## rhombohedral ZnBiF$_6$ (R$\bar{3}$), under uniaxial strain of +2.4% in the [0001] direction
PET-MAD-S 1.6 (machine-learned potential) results
remark: doubtful: it relaxed to a cell whose proportions differ from the given one's by over 8%
atomic volume: 14.5 Å³ per atom

## tetragonal YAgOSe (I4$_1$md)
MACE-MPA-0+D3(BJ) (machine-learned potential) results
remark: without LO-TO splitting
top zone-centre optical mode: 477 1/cm

## B2 HfCo (Pm$\bar{3}$m)
GGA-PBE results
atomic volume: 15.8 Å³ per atom
experiment: volume = 15.84 Å³/atom (diffraction)

## rock-salt HfN (Fm$\bar{3}$m), external pressure of 10 GPa
LDA results
DOS near E$_F$ (about ±0.2 eV): 0.285 states/eV per atom
average Fermi velocity: 11.41 10⁵ m/s
G$_{VRH}$: 195.0 GPa
Hill Young's modulus E$_H$: 493.8 GPa
elastic stiffness coefficient c$_{11}$: 793.1 GPa
elastic stiffness coefficient c$_{12}$: 131.2 GPa
experiment: HfN (Fm-3m) at ambient pressure: C11 = 679 GPa (295 K, neutron scattering), C12 = 119 GPa (295 K, neutron scattering); HfN (fcc, Fm-3m) at ambient pressure: Young's modulus = 530 GPa; HfN (rock salt, Fm-3m) at ambient pressure: shear modulus = 174 GPa

## SnSi2 (P3m1)
GGA-PBEsol results
density: 3.947 g/cm^3
average nearest-neighbor distance ⟨d$_{NN}$⟩: 2.467 angstrom
lattice constant a: 4.104 angstrom
lattice constant c: 10.09 angstrom
average nearest-neighbor distance at the 4-coordinate Sn site: 2.558 angstrom

## tetragonal Ba$_2$ZrTiO$_6$ (P4/mmm)
r²SCAN results
remark: doubtful: it includes the strain energy of another functional's geometry
formation energy from the elements: -3.51 eV/atom

## rhombohedral Pb$_4$Sn$_3$S$_5$Se$_2$ (R3m), -3% isotropic strain within the (0001) plane
GGA-PBE results
atomic volume: 26.2 Å³ per atom

## trigonal TiSnTe$_4$ (P3m1)
rev-vdW-DF2 results
formation energy from the elements: -0.36 eV/atom

## WMoO$_6$, isolated sheet, isotropic in-plane strain of +2%
r²SCAN results
remark: doubtful
VBM depth below vacuum: 8.94 eV

## rhombohedral ZrSn$_3$S$_8$ (R$\bar{3}$m), under uniaxial strain of -0.8% in the [0001] direction
WC results
reciprocal of the direction-averaged inverse hole effective mass: 0.981 mₑ

## Sc2CaSnO6 (R3)
GGA-PBE results
electron effective mass m*: 0.58 mₑ

## zinc-blende InN
GGA-PBE results
density: 6.681 g/cm^3
average nearest-neighbor distance ⟨d$_{NN}$⟩: 2.183 angstrom
lattice constant a: 5.041 angstrom
average nearest-neighbor distance at the 4-coordinate In site: 2.183 angstrom
experiment: density = 6.97 g/cm³ (cubic, X-ray), a = 4.98 Å (cubic, 300 K)